Simulation summary

At the HSEsol level, chalcopyrite CuGaS₂ shows a calculated least direct gap of 2.20 eV, a density of 4.47 g/cm³ and an energy above competing phases of -115 meV/atom. In the lab, CuGaS2 (I-42d) shows a band gap of 2.4 eV (chalcopyrite) and a density of 4.35 g/cm³ (gallite, calculated from X-ray cell). At the r2SCAN level, Zn₂TeSe(011̄8) surface [R3m, #160] shows a surface energy of 0.33 J/m². At the r2SCAN level, ScMoGe [Pnma] shows a volume of 17.5 Å³ per atom. At the HSE06 level, La₃YO₆ [Ia3̄, #206] shows a magnetic moment of 0.00 μB per atom. According to r2SCAN, the (102) surface of MgGa2SiN4 [I-42m] has a surface energy of 2.19 J/m². According to r2SCAN, TaPt₆Zn [P4/mmm, #123] has a magnetic moment of 0.00 μB per atom. At the isotropic Eliashberg theory in r²SCAN level, LaMgCu [P-62m] shows a superconducting temperature by isotropic Eliashberg theory in r2SCAN, with any correction for spin-orbit coupling of 3.4 K. At the Meep, on r²SCAN+rVV10 with the gap of HSE06 level, SnGe₃Te₄ [R3m, #160] shows a wire-grid extinction ratio at 248 nm of 17.6 dB and a wire-grid transmittance at 248 nm of 45 %. According to r²SCAN+rVV10, orthorhombic MgSnN₂(110) surface has a surface energy of 1.94 J/m². According to r2SCAN, Nd₂SnTe(001) surface [I4₁/amd, #141] has a work function of 3.72 eV. According to HSE06, CuInTeS [I2₁2₁2₁, #24] has a calculated least direct gap of 0.92 eV, a density of 5.44 g/cm³ and an energy above competing phases of 48 meV/atom. At the r²SCAN+rVV10 level, GeSb₂Te₄(101̄7) surface [R3m, #160] (remark: may be polar) shows a surface energy of 0.40 J/m². At the HSE06+D3 level, gamma-Sb₂O₃ shows a volume of 15.5 Å³ per atom. As measured, Sb2O3 (Fd-3m) has a volume of 17.10 Å³/atom (diffraction). According to strained cells' stresses (r²SCAN+rVV10), Cd₄Te₃Se [Pmm2, #25] has a longitudinal modulus, as AMSET was given it of 63 GPa. At the r2SCAN level, Ca₃Au₂Ge₃ [Cmcm, #63] shows a magnetic moment of 0.00 μB per atom. At the r²SCAN, from the Fermi surface level, MgAuIn [F4̄3m, #216] shows a mean plasma frequency of 7.66 eV. At the an optimally tuned hybrid (PBE-based) level, melilite-type Sr₂ZnGe₂O₇ shows a tuned share of exact exchange at short range of 29.3 % and a spread of the Wannier function that it's tuned on of 1.07 Å². According to r²SCAN+U, MgGeO₃ ilmenite(0001) surface has an ionization energy of 5.84 eV. At the G0W0@r²SCAN level, ZnAl₂GeN₄ [I4̄2m, #121] (start: r²SCAN) shows a least direct gap by G0W0 from r2SCAN of 4.67 eV and an excess of the least direct gap over the band gap by G0W0 from r2SCAN of 0.02 eV. According to anisotropic Eliashberg theory in r²SCAN, MgPd₅ [R32, #155] has a superconducting temperature by anisotropic Eliashberg theory in r2SCAN of 0.1 K. At the a model fitted to full electron-phonon transport (PBEsol, on bands fitted to HSE06's, with spin-orbit coupling) level, Ag2WSe4 [I-42m] shows a best power factor with electrons, as a mean over directions, by a model fitted to full matrix elements of 9.6 μW/(cm K²). According to r²SCAN+rVV10, Ba₃SbBO₃(112̄8) surface [P6₃/mmc, #194] has a surface energy of 0.78 J/m². According to r²SCAN+rVV10, BaCa₂Sb₂ [P3̄m1, #164] has a calculated band gap of 1.47 eV. At the HSE06 without spin-orbit coupling, averaged at 300 K, over all directions level, AuSiP [R3m, #160] (carriers: holes) shows a mean hole mass in HSE06 without spin-orbit coupling of 0.31 mₑ.